Computed values

crystal	symmetry	case	measured	theory	remark	result
alpha-tin(II) sulfide	#62	-	hole mass 0.95 m_e (orthorhombic, density-of-states)	revPBE	-	direction-averaged hole mass mh (harmonic mean) 0.289 m0
platinum digermanide	#139	-	-	PET-OMAD-S (machine-learned potential)	-	enthalpy of formation 0.0 eV atom⁻¹
Hf3Si3N8	#174	cell parameters taken from Ge3Si3N8	-	PET-OMat-S+D3(BJ) (machine-learned potential)	without LO-TO splitting	highest Γ-point phonon frequency 1047 cm⁻¹
ZnSiN2	P-6m2	-	-	LDA	-	N(E) within ~0.2 eV of EF 0.272 states/eV per atom; Fermi velocity averaged over the Fermi surface 5.062 10⁵ m/s
CsCl-type rubidium iodide	#221	under biaxial strain of +2% in the (001) plane	RbI (Fm-3m): highest zone-centre phonon 76 cm⁻¹ (film, far-infrared transmission)	PBEsol	without LO-TO splitting	highest Γ-point phonon frequency 56 cm⁻¹
Ca2AlTaO6	I4/m	-	-	LDA	-	cell volume per atom 11 Å^3/atom
ordered Ge0.5Si0.5O2	#65	under biaxial strain of +3% in the (001) plane, other dimensions fixed	-	GW (G0W0 from PBEsol)	-	computed electronic band gap 4.8 eV
ordered InP0.5As0.5	#115	-	-	PBEsol	doubtful: the gap is so narrow that the bands may be crossed or inverted	computed electronic band gap 0.1 eV
OsFe3B4	#6	under biaxial strain of -1% in the (001) plane	-	PET-OMat-S (machine-learned potential)	-	energy relative to the unstrained structure 1.629 meV/atom; mean in-plane normal stress in the tension-positive convention -2.989 GPa
Ni3Ag3Al2	Pmm2	-1% biaxial strain in the (001) plane	-	PET-OMat-S (machine-learned potential)	-	energy relative to the unstrained structure 1.277 meV/atom; mean in-plane normal stress in the tension-positive convention -1.441 GPa
HfPtSe4	#10	-	-	TPSS	doubtful: it includes the strain energy of another functional's geometry	enthalpy of formation -0.8 eV atom⁻¹
BaSiN2	#64	ε_[010] = +2%, uniaxial	-	PBE	-	d_max from N to its first coordination shell 1.797 Å; average Poisson strain -0.395 %